Simulation summary

Within DFT-LDA, Al$_2$BiTiO$_6$ (P4/mmm, tetragonal) is found to have a density of 6.968 g/cm³, a mean distance to the nearest neighbour of 1.954 Å, a lattice constant a of 3.652 Å, a lattice constant c of 7.268 Å and a mean distance from the Ti site to its 12 nearest neighbours of 2.530 Å.
Within GGA-PBE, delafossite CuRhO2 (R-3m) is found to have a volume of 12 Å³/atom. Experimentally, it has a volume of 11.71 Å³/atom (diffraction).
Cu (Fm$\bar{3}$m, cubic) (at 10 GPa) was studied in GGA-PBEsol, where its volume equals 11 Å³/atom. In experiments on Cu (Fm-3m) at ambient pressure, the volume is 11.81 Å³/atom (diffraction).
Within GGA-PBEsol, Al$_2$Ga$_2$P$_3$As (Amm2, orthorhombic) is found to have an energy of formation of -0.5 eV/atom.